crystal  symmetry  system  method  remark  volume [Å³/atom]  experiment
SnGeSi  #8  -  HSE06  -  25.5  -
Al<sub>6</sub>NbMo  #65  -  LDA  -  15.0  -
Zn<sub>2</sub>PdRh  #123  -  PBEsol  -  13.4  -
L12 TaRh3  Pm-3m  -  PBEsol  -  14.2  volume = 14.38 Å³/atom (diffraction)
Ga<sub>4</sub>PN<sub>2</sub>Sb  #160  -  PET-OMAD-S (machine-learned potential)  -  16.8  -
MoNb<sub>2</sub>Ta<sub>3</sub>  #65  -  r2SCAN+SOC  -  17.5  -
HgTe  P3221  -  PET-OMAD-S (machine-learned potential)  -  29.9  HgTe (F-43m): volume = 33.50 Å³/atom (diffraction)
ordered Ga<sub>0.625</sub>Al<sub>0.375</sub>Sb<sub>0.875</sub>As<sub>0.125</sub>  #6  -  PET-OMAD-S (machine-learned potential)  -  28.0  -
Gd3ScO  Pm-3m  +2.4% biaxial strain in the (001) plane  MACE-MPA-0 (machine-learned potential)  not the ground state  24.4  -
Al<sub>2</sub>ZnMgSr  #44  -  TPSS  -  22.5  -
AlAg<sub>2</sub>Sr  #166  -  optB88-vdW  -  24.9  -
V<sub>2</sub>CAs<sub>2</sub>  #12  -  LDA  -  14.1  -